Simulation summary

Compound & Symmetry & Case & Method & Remark & Result & observed \\
\hline
trigonal In$_{2}$Al$_{2}$N$_{3}$Sb & P3m1 & - & r2SCAN+D3(BJ) & - & mean atomic volume 16.4 A^3/atom & - \\
CdSeMoO6 & - & sheet & LDA & - & IP 8.59 eV & - \\
β-Si$_{3}$N$_{4}$ & - & biaxially strained by +1% in the (0001) plane & PET-OMat-S (machine-learned potential) & - & mean atomic volume 10.8 A^3/atom & unstrained Si3N4 (P63/m): volume = 10.39 Å³/atom (200 K, diffraction) \\
tetragonal V$_{2}$HF & P$\bar{4}$m2 & in the Ti$_{2}$HF lattice & GGA-PBE & doubtful & largest local magnetic moment (spin contribution) 0.858 Bohr magnetons & - \\
Hf$_{2}$ZrS$_{2}$Se$_{4}$ & - & free-standing 2D crystal & HSE06@PBE & - & calculated energy gap 1.52 eV & - \\
Li3Mn2CoO6 & P1 & - & PBE+U & - & formation energy per atom -2.02 eV per atom & - \\
orthorhombic TaNbO$_{5}$ & Pmc2$_{1}$ & biaxially strained by -1.5% in the (001) plane & GGA-PBE & - & direction-averaged hole mass m$_{h}$ (harmonic mean) 4.347 m0 & - \\
orthorhombic CdZn$_{2}$S$_{2}$Te & Imm2 & - & GGA-PBE & without LO-TO splitting & ω$_{max}$(Γ) 279 cm^-1 & - \\
trigonal GaY$_{3}$N$_{4}$ & P3m1 & - & HSEsol & - & calculated energy gap 1.69 eV & - \\
rhombohedral BaSrO$_{2}$ & R$\bar{3}$m & - & PBE+D3(BJ) & - & formation energy per atom -1.97 eV per atom & - \\
PbSe & - & free-standing 2D crystal, +2.4% in-plane biaxial strain & HSEsol & - & calculated energy gap 1.89 eV & - \\
SnS$_{2}$ & - & free-standing 2D crystal & HSE & - & electron affinity χ 4.91 eV & - \\
GdScTe2 & R-3m & - & SCAN & doubtful: it includes the strain energy of another functional's geometry & formation energy per atom -1.31 eV per atom & - \\
monoclinic Ag$_{2}$NiSn & Pm & - & r²SCAN & - & mean density of states in a window of roughly ±0.2 eV centred on E$_{F}$ 0.356 states/eV per atom & - \\
tetragonal ZrSnTe & P4/nmm & - & GGA-PBE & - & C$_{33}$ 163.9 GPa; C$_{44}$ 52.00 GPa; Poisson's ratio (Voigt–Reuss–Hill average) 0.235; longitudinal wave velocity of the polycrystalline aggregate 4.517 km s⁻¹; polycrystalline shear wave velocity 2.657 km s⁻¹; Debye temperature from elastic constants 301.1 K & - \\
Sb$_{2}$Se$_{2}$Te & - & free-standing 2D crystal, +0.8% in-plane biaxial strain & GLLB-SC & - & m$_{e}$* 0.14 m0 & - \\